First-principles data

compound  symmetry  system  functional  result  experiment
rubidium lead bromide RbPb2Br5  I4/mcm  -  r²SCAN+rVV10  net spin moment 0.0 μ_B/atom  -
Mn2FeSb2  P3m1  -  DFT-r2SCAN  largest atomic magnetic moment 3.94 μ_B; saturation magnetization 0.00 T; unsigned degree of spin polarisation at E_F 0.0 %; energy change from FM to the most stable non-FM ordering -30 meV per magnetic atom  -
BeB2O4  Pm  -  DFT-r2SCAN  calculated bandgap 6.2 eV  -
cesium selenide Cs2Se  P4/mmm  -  rev-vdW-DF2  enthalpy of formation -1.0 eV atom⁻¹  -
Pt3Al  Pm-3m  -  DFT-r2SCAN  volume per atom 15 Å³/atom  -
rubidium copper cobalt fluoride RbCuCoF7  P21  -  r²SCAN+U  net spin moment 0.2 μ_B/atom  -
Si7B6O23  Ima2  compare: mixture  LDA against the same mixture  LDA energy relative to the mixture of competing phases 53 meV per atom  -
hafnium indium carbide Hf3InC  Pm-3m  -  DFT-r2SCAN  enthalpy of formation -0.5 eV atom⁻¹  -
strontium copper sulfide SrCu2S2  P-3m1  -  DFT-HSE06  calculated minimum direct energy gap 2.17 eV; volumetric mass density 4.90 g/cc; energy relative to competing phases 13 meV per atom  -
sodium silver copper fluoride NaAg2CuF6  P21  -  DFT-r2SCAN  largest atomic magnetic moment 1.08 μ_B; saturation magnetization 0.00 T; energy change from FM to the most stable non-FM ordering -11 meV per magnetic atom  -
cesium silver copper fluoride CsAgCuF5  C2/c  -  DFT-r2SCAN  volume per atom 16 Å³/atom  -
EuNi12B6  R-3m  -  DFT-r2SCAN  volumetric mass density 8.03 g/cc; energy relative to competing phases -65 meV per atom; crystal binding energy relative to isolated atoms 5.38 eV atom⁻¹; density of states at the Fermi energy 0.54 per eV per atom  density 7.84 g/cm³ (SrNi12B6 type, calculated from unit cell, X-ray diffraction)
manganese tungsten oxide MnWO5  P-1  -  derived from a Pourbaix diagram (r²SCAN+U, with tabulated energies of ions and oxides)  largest thermodynamic driving force for aqueous decomposition at pH 0 over the 1.23 to 1.8 V potential window, normalized per Mn atom 1.16 eV  -
CaPb2Br2F4  P4mm  -  r²SCAN+rVV10  net spin moment 0.0 μ_B/atom  -
Tl4V2O7  P-3m1  -  r²SCAN+rVV10  shear elastic modulus 17 GPa; Young modulus 46 GPa  -
potassium lithium gallium arsenide K2LiGaAs2  Pmmn  -  DFT-HSE06  calculated minimum direct energy gap 0.83 eV  -
La2O2(CN2)  Fmmm  -  DFT-HSE06  calculated minimum direct energy gap 3.73 eV  -
tantalum manganese boride TaMn2B4  Immm  -  DFT-r2SCAN  volumetric mass density 8.99 g/cc; energy relative to competing phases -13 meV per atom; crystal binding energy relative to isolated atoms 6.20 eV atom⁻¹; density of states at the Fermi energy 0.24 per eV per atom  -
NiSiS  P213  -  DFT-PBE  net spin moment 0.0 μ_B/atom  -
DyAsS  Pnma  -  DFT-r2SCAN  volumetric mass density 7.22 g/cc; energy relative to competing phases -61 meV per atom; density of states at the Fermi energy 0.01 per eV per atom  -
potassium barium niobium selenide KBaNbSe4  P21/m  -  DFT-PBE  volume per atom 35 Å³/atom  -
beryllium boride BeB2  P6/mmm  -  DFT-PBE  volume per atom 7 Å³/atom  -
Ac2SeF4  R-3m  -  DD-r²SCANH with spin-orbit coupling  calculated bandgap 5.7 eV  -
ZnTiN2  Pna21  -  DFT-r2SCAN  volumetric mass density 4.90 g/cc; crystal binding energy relative to isolated atoms 5.00 eV atom⁻¹  -